Computed values

1. Pb2SSe (R-3m), (11-20) surface, 8.6 Å film: DFT-PBEsol ionization potential 4.73 eV
2. ZrSnS4 (P2/m), nanosheet, 3 monolayers: r2SCAN+D3(BJ) ionization potential 6.89 eV
3. MgZnO2 (11-20) (P3m1), 8.2 Å thick film: DFT-HSE06 ionization potential 6.89 eV
4. chalcopyrite silver aluminum telluride (110), 13.2 Å thick film: PBEsol+D3(BJ) ionization potential 5.23 eV
5. CdZnTe2, (110) film, about 9 Å thick: PBE+D3(BJ) ionization potential 4.86 eV
6. boron phosphide, (110)-oriented slab, film thickness ~10 Å: HSE06@PBE ionization potential 6.03 eV
7. zirconium nitride chloride, I replacing Cl (I_{Cl}) in a sheet, 1 of 8 replaced: DFT-PBE (remark: doubtful) ionization potential 6.48 eV
8. Sb2Se2Te (R3m), nanosheet, 1-layer slab: r2SCAN+D3(BJ) (remark: doubtful) ionization potential 5.04 eV
9. silver(III) oxide (010) (Fdd2), 6.5 Å thick film: DFT-PBE ionization potential 6.63 eV
10. stishovite (silica), (001) surface plane, 6.7 Å thick film: DFT-r2SCAN ionization potential 7.16 eV [measured: SiO2 (amorphous): ionisation energy = 9.4 eV]
11. B3P2N, nanosheet: DFT-PBEsol ionization potential 4.44 eV
12. rhombohedral tungsten disulfide, nanosheet, 4 monolayers: r2SCAN+D3(BJ)-ATM (remark: doubtful) ionization potential 5.24 eV [measured: WS2 (R3m): ionisation energy = 5.74 eV (film, 1 layer)]
13. Tl2ClBr (R-3m), (11-20) surface, 6.8 Å film: vdW-DF-C09 ionization potential 5.15 eV
14. BiSbSeTe2 (C2/m), sheet, 1 layer: DFT (LDA) ionization potential 5.34 eV
15. diamond (carbon), (110) surface plane, 3.8 Å slab, dangling bonds saturated with H: HSE06@PBE ionization potential 4.50 eV
16. BAlN2 (100) (Pmn21), 7.1 Å thick film: PBE0@PBE ionization potential 6.50 eV